compound, symmetry, functional, result, measured
red lead, P4_2/mbc, RPBE, cell volume per atom 20.9 Å3/atom, "volume 18.20 Å³/atom (293 K, diffraction)"
HoN, Fm-3m, LAK, cell length a 4.895 Å, a = 4.874 Å (diffraction)
tetragonal AuCsI3 perovskite, I4/mmm, DFT (PBE), cell volume per atom 44.8 Å3/atom, "volume 41.49 Å³/atom (297 K, diffraction)"
ilmenite iron(II) titanate, -, vdW-DF3-opt2, m_spin(Fe) 3.34 Bohr magnetons, "ordered moment 4 μB (for Fe, approximate, neutron diffraction)"
Ba2In2Se5, Pbca, revPBE, enthalpy of formation -1.24 eV/atom, -
lutetium oxide, Ia-3, r2SCAN meta-GGA, cell length a 10.390 Å, "a = 10.39 Å (D5_3 (bixbyite type), diffraction)"
rock-salt rubidium iodide, -, r2SCAN meta-GGA, cell volume per atom 50.7 Å3/atom, volume 49.21 Å³/atom (diffraction)
CaMn2O4, Pbcm, r2SCAN+rVV10, cohesive energy 5.49 eV/atom, -